Simulation summary

Compound; Space group; System; Functional; Remark; Result; experiment
monoclinic Cs2Na2MgZnO4; C2; -; MACE-MPA-0 (machine-learned potential); -; "Hill shear modulus 19.85 GPa; VRH Young's modulus 51.64 GPa; highest Γ-point phonon frequency of the simulation cell 490.0 cm⁻¹; energy of mixing ΔE_mix (reference states: CsNaZnO2 and CsNaMgO2, both in space group C2/c) -1.225 meV atom⁻¹; ν (Hill average) 0.301; polycrystalline longitudinal elastic wave velocity vl 3.968 km/s"; -
CrB-type NbB; Cmcm; +3% biaxial strain in the (010) plane; HSE06 hybrid DFT; -; lowest optical-branch frequency at the BZ center (negative for an imaginary mode) 194.8 cm⁻¹; -
NaH2N; P-421m; -1.5% biaxial strain in the (001) plane, other dimensions held; PET-OMat-S+D3(BJ) (machine-learned potential); without LO-TO splitting; highest-frequency Γ mode without LO–TO splitting 3301 cm⁻¹; unstrained NaH2N (Fddd): highest zone-centre phonon 3261 cm⁻¹ (powder, 295 K, Raman spectroscopy)
monoclinic Li2SnGeS4; Cm; -; DFT (PBEsol); -; B0 30 GPa; -
alpha-arsenic triselenide; -; -1% [001] uniaxial strain; rVV10; -; atomic volume 26.6 Å3/atom; unstrained As2Se3 (P21/c): volume 25.93 Å³/atom (diffraction)
Tm2In; P63/mmc; at 3 GPa; DFT (PBEsol); -; relative change in volume ΔV/V0 -6.170 %; -
YZnGa; P63mc; at 12 GPa; DFT (PBEsol); -; atomic volume 17.3 Å3/atom; -
Ta4CN3; Pmm2; -; HSE06 hybrid DFT; -; electronic density of states near the Fermi level (within about 0.2 eV) 0.344 states/eV per atom; -
InBiO4; P2/c; +1.5% biaxial strain in the (001) plane; r2SCAN meta-GGA; -; atomic volume 13.3 Å3/atom; -
Cu2CdSnTe4; I-42m; +1.6% uniaxial strain along [001]; DFT-LDA; -; "E(ε) − E(0) 0.851 meV atom⁻¹; tension-positive uniaxial stress 0.646 GPa"; -
tetragonal Rh5Co; P4/mmm; -; DFT-LDA; -; "electronic density of states near the Fermi level (within about 0.4 eV) 1.424 states/eV per atom; largest single-site spin moment (m_max) 1.271 μB"; -
Ta4Pt; R-3m; -; HSE06 hybrid DFT; -; E_f -0.22 eV per atom; -